Formula, Space group, Case, Method, Result, lab value
Cr3Si-type Ti3Pt, -, "vanadium-for-titanium substitution, 1 in 24", DFT-r2SCAN, unit cell dimension a 5.012 angstrom; mean distance between the dopant and its 14 nearest neighbours 2.893 angstrom; lattice volume change on a per-atom basis -0.622 %, -
Heusler ScPd2In, Fm-3m, -, DFT-r2SCAN, unit cell dimension a 6.533 angstrom, -
Cr3Si-type Mo3Sn, -, -, DFT-r2SCAN, unit cell dimension a 5.093 angstrom, a = 5.094 Å
TmFe2Si2, No. 139, -, DFT-PBEsol, unit cell dimension a 3.869 angstrom; cell length c 9.593 angstrom; ρ 7.788 g/cc; average nearest-neighbor distance 2.402 angstrom; shortest nearest-neighbor distance 2.250 angstrom, -